Simulation summary

Calculations on c-BN (strained +0.75% in shear between [110] and [001]) with r²SCAN (remark: without LO-TO splitting) yield a highest phonon wavenumber at q = 0 (without LO–TO splitting) of 1052 cm^-1. Experiment gives unstrained BN (zinc blende, F-43m) a highest zone-centre phonon of 1055 cm⁻¹ (UV Raman).
Calculations on Ga3AlPAs3 (P3m1) (+1% biaxial strain parallel to (0001)) with PET-OMat-S+D3(BJ) (machine-learned potential) (remark: without LO-TO splitting) yield a highest phonon wavenumber at q = 0 (without LO–TO splitting) of 372 cm^-1.
With LDA, we obtain for SnSi4C (Imm2) (at a pressure of 4 GPa) (remark: without LO-TO splitting) a highest phonon wavenumber at q = 0 (without LO–TO splitting) of 586 cm^-1.
With PET-OMat-S (machine-learned potential), we obtain for Sc2In2Al3N7 (R3m) (remark: without LO-TO splitting) a highest phonon wavenumber at q = 0 (without LO–TO splitting) of 678 cm^-1.
With PET-OMat-S (machine-learned potential), we obtain for InGa3As2Sb2 (R3m) (-3% biaxial strain parallel to (11-20)) (remark: without LO-TO splitting) a highest phonon wavenumber at q = 0 (without LO–TO splitting) of 254 cm^-1.
With PBEsol, we obtain for Mo2WSi6 (C222) (remark: without LO-TO splitting) a highest phonon wavenumber at q = 0 (without LO–TO splitting) of 421 cm^-1.
Calculations on ordered LaSn0.25Ge0.75 (Cm) (-3% biaxial strain parallel to (010)) with PBEsol (remark: without LO-TO splitting) yield a highest phonon wavenumber at q = 0 (without LO–TO splitting) of 179 cm^-1.
Calculations on AlSeCl7 (P1) (at 4 GPa) with MACE-MPA-0+D3(BJ) (machine-learned potential) (remark: without LO-TO splitting) yield a highest phonon wavenumber at q = 0 (without LO–TO splitting) of 530 cm^-1.
Calculations on Mg4NiRh (Cmmm) (-3% biaxial strain parallel to (010)) with HSE06 (remark: without LO-TO splitting) yield a highest phonon wavenumber at q = 0 (without LO–TO splitting) of 334 cm^-1.
Calculations on ordered Mo1.5W0.5N (Pmm2) (uniaxial strain ε = +2% along [001]) with PET-OMat-S (machine-learned potential) (remark: without LO-TO splitting) yield a highest phonon wavenumber at q = 0 (without LO–TO splitting) of 556 cm^-1.
Calculations on TiMo3S5Te3 (P3m1) with rVV10 (remark: without LO-TO splitting) yield a highest phonon wavenumber at q = 0 (without LO–TO splitting) of 410 cm^-1.
With HISS+SOC, we obtain for L12 TaRh3 (Pm-3m) (uniaxial strain ε = -2.4% along [001]) (remark: without LO-TO splitting) a highest phonon wavenumber at q = 0 (without LO–TO splitting) of 267 cm^-1.
With PBEsol, we obtain for MnSnN2 (I-42d) (remark: not the ground state; without LO-TO splitting) a highest phonon wavenumber at q = 0 (without LO–TO splitting) of 580 cm^-1.
Calculations on Cs4BiAsSb4 (Fmm2) with PET-MAD-S 1.6 (machine-learned potential) (remark: without LO-TO splitting) yield a highest phonon wavenumber at q = 0 (without LO–TO splitting) of 220 cm^-1.
Calculations on AlZn3 (R-3m) (+1.5% biaxial strain parallel to (0001)) with HSE06 (remark: doubtful: differences from other cells or methods may come from unequal k-meshes, smearings or other settings; without LO-TO splitting) yield a highest phonon wavenumber at q = 0 (without LO–TO splitting) of 280 cm^-1.
Calculations on LaHf2Cu3In6 (C2/m) with r²SCAN (remark: without LO-TO splitting) yield a highest phonon wavenumber at q = 0 (without LO–TO splitting) of 214 cm^-1.
With r²SCAN, we obtain for KPbSb (P63mc) (remark: without LO-TO splitting) a highest phonon wavenumber at q = 0 (without LO–TO splitting) of 151 cm^-1.
Calculations on CaMg3 (P63/mmc) with PBEsol (remark: without LO-TO splitting) yield a highest phonon wavenumber at q = 0 (without LO–TO splitting) of 228 cm^-1.
With r²SCAN, we obtain for TaNbMoP3 (R3) (remark: without LO-TO splitting) a highest phonon wavenumber at q = 0 (without LO–TO splitting) of 391 cm^-1.
With PET-OMat-S (machine-learned potential), we obtain for Zr3TaC2N2 (R-3m) (+3% biaxial strain in the (0001) plane, other dimensions held) (remark: without LO-TO splitting) a highest phonon wavenumber at q = 0 (without LO–TO splitting) of 590 cm^-1.
Calculations on CdZn3S3Te (P3m1) (uniaxial strain ε = -1.5% along [1-100]) with PBEsol (remark: without LO-TO splitting) yield a highest phonon wavenumber at q = 0 (without LO–TO splitting) of 331 cm^-1.
With SevenNet-0 (machine-learned potential), we obtain for TaNbC (P31m) (remark: without LO-TO splitting) a highest phonon wavenumber at q = 0 (without LO–TO splitting) of 566 cm^-1.
With PET-OMat-S+D3(BJ) (machine-learned potential), we obtain for ordered HgS0.4Te0.6 (Imm2) (remark: without LO-TO splitting) a highest phonon wavenumber at q = 0 (without LO–TO splitting) of 238 cm^-1.
With EAM (force field), we obtain for Pt5Pd3 (R-3m) (remark: without LO-TO splitting) a highest phonon wavenumber at q = 0 (without LO–TO splitting) of 222 cm^-1.
With HSE06, we obtain for ScRhTe (F-43m) (remark: without LO-TO splitting) a highest phonon wavenumber at q = 0 (without LO–TO splitting) of 228 cm^-1.
With r²SCAN, we obtain for K2SnSe3 (P-1) (remark: without LO-TO splitting) a highest phonon wavenumber at q = 0 (without LO–TO splitting) of 267 cm^-1.
With GFN1-xTB (tight binding), we obtain for SiGe4C (P3m1) (at a pressure of 1.5 GPa) (remark: without LO-TO splitting) a highest phonon wavenumber at q = 0 (without LO–TO splitting) of 529 cm^-1.
Calculations on Ta3NbV2C6 (P4mm) with PET-OMat-S (machine-learned potential) (remark: without LO-TO splitting) yield a highest phonon wavenumber at q = 0 (without LO–TO splitting) of 712 cm^-1.
Calculations on VCrPt4 (Pmmm) (uniaxial strain ε = -3% along [010]) with PBEsol (remark: without LO-TO splitting) yield a highest phonon wavenumber at q = 0 (without LO–TO splitting) of 263 cm^-1.
Calculations on YAl2Ga2 (I4/mmm) with MACE-MPA-0 (machine-learned potential) (remark: without LO-TO splitting) yield a highest phonon wavenumber at q = 0 (without LO–TO splitting) of 396 cm^-1.
Calculations on Cu2In (C2/c) (+2.4% biaxial strain parallel to (010)) with HSE12s (remark: without LO-TO splitting) yield a highest phonon wavenumber at q = 0 (without LO–TO splitting) of 183 cm^-1.
With r²SCAN, we obtain for AlB2-type ScB2 (+1.6% biaxial strain parallel to (0001)) (remark: without LO-TO splitting) a highest phonon wavenumber at q = 0 (without LO–TO splitting) of 734 cm^-1.